DFT results

* CrRh$_3$ (P6$_3$/mmc, No. 194): DFT-r2SCAN theoretical band-gap energy 0.0 eV
* Bi$_2$Se$_3$ (P2$_1$/m, No. 11): vdW-DF3-opt1 theoretical band-gap energy 0.9 eV [expt.: Bi2Se3 (tetradymite, R-3m): band gap = 0.27 eV (298 K)]
* Si$_5$CGe$_4$ (I$\bar{4}$m2, No. 119), shear strain of +3.6% between the [110] and [001] directions: vdW-DF3-opt2 theoretical band-gap energy 0.0 eV
* Ti$_3$Sn (Pm$\bar{3}$m, No. 221), (001) plane strained biaxially by +0.8%: DFT-HSE06 theoretical band-gap energy 0.0 eV
* Be$_2$Mg$_2$Se$_3$Te (R3m, No. 160), uniaxial strain ∥ [1$\bar{1}$00]: -2%: mTASK theoretical band-gap energy 2.7 eV
* Sc$_3$O$_4$Br (P4/mmm, No. 123): DD-r2SCANH theoretical band-gap energy 3.8 eV
* Zn$_2$SiGePAs$_3$ (P1, No. 1): DFT-HSE06 theoretical band-gap energy 1.6 eV
* Mg2ZnN2 (I4/mmm), -2% uniaxial strain along [100]: DFT-r2SCAN theoretical band-gap energy 0.5 eV
* CdInPSe (R3m, No. 160): DFT-HSE06 theoretical band-gap energy 1.3 eV
* Sc2S3 (P21/m): DFT (LDA) theoretical band-gap energy 1.3 eV [expt.: Sc2S3 (Fddd): band gap = 2.53 eV (powder, diffuse reflection spectroscopy)]
* Mg$_2$InRu$_3$Ir$_3$Sn$_3$ (Imm2, No. 44): HISS theoretical band-gap energy 0.0 eV
* BaFeO3 (Pm-3m), -2.25% biaxial strain in the (001) plane: DFT-HSE06 theoretical band-gap energy 0.0 eV
* LaRhGe (I41md): PBEsol+DMFT theoretical band-gap energy 0.0 eV
* LaCuS$_2$ (P$\bar{4}$2$_1$m, No. 113): DFT-PBEsol theoretical band-gap energy 1.1 eV
* La$_2$LuAlS$_6$ (R3, No. 146): DFT-HSE06 theoretical band-gap energy 3.1 eV
* Ti2HfBi (P4/mmm): WC theoretical band-gap energy 0.0 eV
* GeInSbSe (P3m1, No. 156): HSE06+D3(BJ) theoretical band-gap energy 0.4 eV
* SrLaYF8 (C2): M08-HX theoretical band-gap energy 11.7 eV
* Ta$_2$Nb$_2$AsBi$_3$ (Pmm2, No. 25): DFT-HSE06 theoretical band-gap energy 0.0 eV
* TiHfNbC$_3$ (Imm2, No. 44): mBEEF theoretical band-gap energy 0.0 eV
* ordered In$_{0.25}$Ga$_{0.75}$N (Pmm2, No. 25), P = 16 GPa: DFT-r2SCAN theoretical band-gap energy 1.6 eV [expt.: In0.25Ga0.75N (alloy, wurtzite, P63mc): band gap = 2.71 eV (film, spectroscopic ellipsometry)]
* CaSb2SnO6 (R3), +1.5% shear strain between [1-100] and [0001]: optB88-vdW theoretical band-gap energy 3.1 eV
* GeC$_2$N$_2$S$_2$ (P$\bar{1}$, No. 2): DD-r2SCANH+SOC theoretical band-gap energy 3.6 eV
* VSb$_2$ (I4/mcm, No. 140): SG4 theoretical band-gap energy 0.0 eV